Calculated properties

half-Heusler TiNiSn in F-43m, cubic, Nb_Ti defect, site fraction 1/8 / PBEsol / substitution energy: 0.91 eV
InSb, (110) thin film, film thickness ~9 Å / PBEsol / calculated band gap: 0.70 eV
NiAs₂ (001) in C2/c, monoclinic, 5.2 Å thick layer / PBE (remark: doubtful: it includes the strain energy of another functional's geometry) / surface energy: 0.92 J/m2
Ta₂PdS₆, W_Ta defect in a sheet, 25% W substitution / PBEsol / height between the outermost atoms: 3.652 Å / mean distance from the doped site to its 7 nearest neighbours: 2.447 Å / change in area per atom: -1.151 %
NbMoN₂ (11-20) in P-6m2, hexagonal, 4.3 Å thick layer / PBE / work function: 3.53 eV
PtGe₂ (100) in Pnnm, orthorhombic, 8.6 Å thick layer / PBEsol / surface energy: 1.68 J/m2
GaAl5As6 in Cm / PET-OMat-S (machine-learned potential) / volume: 23.6 Å³/atom
In₃PAs₂ (11-20) in P3m1, trigonal, 8.5 Å thick layer / optB88-vdW / ionization energy: 5.19 eV
ordered Ta₀.₂₅Nb₀.₇₅N in Pmm2, orthorhombic, neutral V_N defect (next to 4 Nb and 2 Ta), 32 atoms per supercell / LDA / mean outward shift of the defect site's first shell of neighbours: 0.011 Å / largest shift of a host atom: 0.018 Å
Ga5AlP4As2 in P3m1, Pb substituting for Ga (site 3 of 5), 1 in 15 / PBEsol+D3(BJ) (remark: doubtful: it includes the strain energy of another functional's geometry) / substitution energy: 1.58 eV
MoReS₂Se₂ in Cm, monoclinic / LDA (remark: doubtful: it includes the strain energy of another functional's geometry) / formation energy: -0.62 eV/atom
Pb₆Se₂STe₃ in Cm, monoclinic / LDA (remark: doubtful) / hole mass (harmonic mean over directions): 0.121 m_e
VSiC₂ in P3m1, trigonal, B_Si defect (site 2 of 2), site fraction 1/8 / PBE (remark: doubtful: the average over energy may be far from the value at the Fermi level itself, and can even change the other way) / density of states within about 0.4 eV of the Fermi level: 0.424 states/eV per atom
Ga₂Al₂Se₅S in Cm, monoclinic / PBEsol / hole mass (harmonic mean over directions): 0.948 m_e / energy of mixing from GaAlS3 and GaAlSe3 in the Cm structure: 4.164 meV/atom
BaGaO₂F in P4/mmm, tetragonal / SevenNet-l3i5 (machine-learned potential) / volume: 13.5 Å³/atom
ZrWC in P3m1, (11-20) surface, 6.2 Å film / PBE / density of states within about 0.2 eV of the Fermi level: 0.613 states/eV per atom
ordered Zr₀.₅Ti₀.₅O₂ in Pmc2₁, orthorhombic, neutral V_O defect (next to 2 Ti and 1 Zr), 24 atoms per supercell / LDA / calculated widest gap near the Fermi level: 2.957 eV / calculated gap between filled and empty levels: 0.039 eV; vs experiment: undoped Zr0.5Ti0.5O2 (alloy, Pbcn): band gap 3.65 eV (diffuse reflectance at room temperature)
HfNbO4 in P4/mmm, (101) surface, 8.7 Å film / PET-OMat-S (machine-learned potential) / surface energy: 0.87 J/m2
ordered PbS₀.₈Se₀.₂ (100) in C2/m, monoclinic, 12.3 Å thick layer / PBE / ionization energy: 4.78 eV
C in Fd-3m, (111) surface, 12.3 Å film, hydrogen-capped / PBE / ionization energy: 3.65 eV
Sn₄SiGe₃O₁₆ in Imm2, orthorhombic / r2SCAN+rVV10 / mean electron effective mass: 0.25 m_e
Al₃AsSb₂ in Cm, monoclinic, neutral V_Sb defect, 30-atom supercell, referenced to the pure elements / MACE-MPA-0 (machine-learned potential) / formation energy: 2.82 eV
La₂Pd₂Cd in P4/mbm, tetragonal, neutral Cd_Pd defect, 30 atoms per supercell / PBEsol / mean outward shift of the defect site's first shell of neighbours: 0.082 Å / largest shift of a host atom: 0.155 Å
Mg₃RuC₄ in Immm, orthorhombic / r2SCAN+D3(BJ) / volume: 10.9 Å³/atom